{"compound": "tetragonal Fe₂BaAs₂", "system": "(001) in-plane biaxial strain of -0.5%", "method": "PET-MAD-S 1.6 (machine-learned potential)", "energy relative to the unstrained structure [meV/atom]": 0.429, "average in-plane stress (tensile positive) [GPa]": -0.674}
{"compound": "CaMg3", "space_group": "I4/mmm", "system": "on the lattice of CaAg3", "method": "GGA-PBE", "average DOS within approximately ±0.2 eV of the Fermi level [states/eV per atom]": 0.623, "Fermi-surface average of vF [10⁵ m/s]": 5.653}
{"compound": "RuPtCu₂Al₈ intermetallic", "space_group": "#21", "method": "MACE-MPA-0 (machine-learned potential)", "shear modulus (VRH average) [GPa]": 51.74, "Young's modulus (Voigt–Reuss–Hill average) [GPa]": 138.1}
{"compound": "RbInH₄ (rubidium indium hydride)", "space_group": "#119", "method": "GGA-PBEsol", "ΔEf [eV per atom]": 0.0}
{"compound": "HfNbAlC", "space_group": "P-3m1", "method": "GGA-PBE", "average DOS within approximately ±0.2 eV of the Fermi level [states/eV per atom]": 0.317}
{"compound": "BiInSe₃ (bismuth indium selenide)", "system": "atomically thin sheet", "method": "HSE06+D4", "remark": "doubtful", "E_vac − E_VBM [eV]": 6.2}
{"compound": "CaLaRu₂O₆ (calcium lanthanum ruthenium oxide)", "space_group": "#225", "method": "GGA-PBE", "magnetic moment [μB per atom]": 0.3}
{"compound": "Li₂PbIn intermetallic", "space_group": "#123", "method": "GGA-PBE", "shear modulus (VRH average) [GPa]": 14.93, "Young's modulus (Voigt–Reuss–Hill average) [GPa]": 38.49, "C11 [GPa]": 52.39, "C12 [GPa]": 11.17, "C13 [GPa]": 23.42, "C33 [GPa]": 55.76}
{"compound": "In3GaNAs3", "space_group": "Pmm2", "method": "GFN1-xTB (tight binding)", "remark": "without LO-TO splitting", "highest optical phonon frequency at Γ [1/cm]": 386}
{"compound": "InGa2Al3N6", "space_group": "Cm", "system": "+2.4% biaxial strain in the (010) plane, other dimensions held", "method": "PBE+D3", "remark": "doubtful", "hole effective mass (harmonic mean over directions) [mₑ]": 0.598}
{"compound": "ordered Mg₀.₂Cd₀.₆Zn₀.₂Te", "space_group": "#8", "method": "GGA-PBEsol", "volume per atom [A^3/atom]": 33}
{"compound": "LaYNb₂O₈ (lanthanum yttrium niobium oxide)", "space_group": "#5", "method": "MACE-MPA-0 (machine-learned potential)", "shear modulus (VRH average) [GPa]": 47.61, "Young's modulus (Voigt–Reuss–Hill average) [GPa]": 126.2}
{"compound": "SrAl₂HfO₆ (strontium aluminum hafnium oxide)", "space_group": "#123", "system": "external pressure of 1.5 GPa", "method": "PBE0@PBE", "calculated minimum vertical band gap [eV]": 5.325}
{"compound": "ordered Si₀.₁Ge₀.₉", "space_group": "#44", "method": "GGA-PBE", "ΔEf [eV per atom]": 0.0}
{"compound": "ordered AlP₀.₈As₀.₂", "space_group": "#82", "method": "PET-OMat-S+D3(BJ) (machine-learned potential)", "shear modulus (VRH average) [GPa]": 45.28, "Young's modulus (Voigt–Reuss–Hill average) [GPa]": 115.3, "C11 [GPa]": 135.8, "C12 [GPa]": 54.13, "C13 [GPa]": 64.75, "C33 [GPa]": 125.5}
{"compound": "Th₂Ga intermetallic", "space_group": "#140", "method": "GGA-PBEsol", "ΔEf [eV per atom]": -0.4}
{"compound": "HfSiO₄", "space_group": "#3", "system": "[001]–[010] shear strain: +1.5%", "method": "RPBE", "remark": "doubtful", "hole effective mass (harmonic mean over directions) [mₑ]": 2.252}
{"compound": "InAlO₃ (indium aluminum oxide)", "space_group": "#167", "method": "MACE-MPA-0 (machine-learned potential)", "shear modulus (VRH average) [GPa]": 49.85, "Young's modulus (Voigt–Reuss–Hill average) [GPa]": 136.6, "C11 [GPa]": 288.2, "C12 [GPa]": 233.2, "C13 [GPa]": 80.21, "C33 [GPa]": 262.4}
{"compound": "Pb2TeS", "space_group": "Fmmm", "method": "SevenNet-0 (machine-learned potential)", "remark": "doubtful: it relaxed to a cell whose proportions differ from the given one's by over 8%", "volume per atom [A^3/atom]": 30}
{"compound": "HfVSe₄ (hafnium vanadium selenide)", "space_group": "#164", "method": "GGA-PBE", "average DOS within approximately ±0.4 eV of the Fermi level [states/eV per atom]": 0.447, "spin polarization near the Fermi level [%]": 63.34, "maximum local spin moment [μB]": 1.562}
{"compound": "ordered Sn₀.₅Si₀.₁₂₅Ge₀.₃₇₅", "space_group": "#6", "method": "SCAN", "average DOS within approximately ±0.2 eV of the Fermi level [states/eV per atom]": 0.095}
{"compound": "Co", "space_group": "Fm-3m", "method": "optB88-vdW", "density of states at the Fermi level [states/eV per atom]": 1.239, "Fermi-surface average of vF [10⁵ m/s]": 3.599, "spin polarization near the Fermi level [%]": -77.25, "shear modulus (VRH average) [GPa]": 99.65, "Young's modulus (Voigt–Reuss–Hill average) [GPa]": 259.3, "C11 [GPa]": 295.5, "experimental value": "Young's modulus 199.7 GPa (β (fcc), 298 K), C11 225 GPa (298 K); Co (P63/mmc): shear modulus 75 GPa"}
{"compound": "fluorite-type NiSi₂", "method": "r²SCAN", "average DOS within approximately ±0.2 eV of the Fermi level [states/eV per atom]": 0.272, "Fermi-surface average of vF [10⁵ m/s]": 7.216}
{"compound": "TaWMo₆ intermetallic", "space_group": "#6", "system": "(001) in-plane biaxial strain of -0.5%", "method": "PET-OMAD-S (machine-learned potential)", "volume per atom [A^3/atom]": 16}